First-principles data

r2SCAN0 gives lithium carbonate (Li₂CO₃) (space group Cm, No. 8) a volume per atom of 9.2 Å^3/atom. As measured, Li2CO3 (C2/c) has a volume of 9.73 Å³/atom (diffraction).

r2SCAN+U gives CoFe3Sc2O8 (space group Imm2) a magnetic moment per atom of 0.21 μB per atom.

r2SCAN linear response predicts that TlNiCl3 (space group Pm-3m) (transition: Néel) has a Weiss constant θ from linear-response Jij of -655 K, a width of the magnon spectrum calculated by linear response of 192 meV and a spin-wave velocity (linear response) of 81.0 km s⁻¹.

DFT (PBE) gives K₄PbO₄ (space group P1̄, No. 2) a formation energy from the elements of -1.21 eV/atom.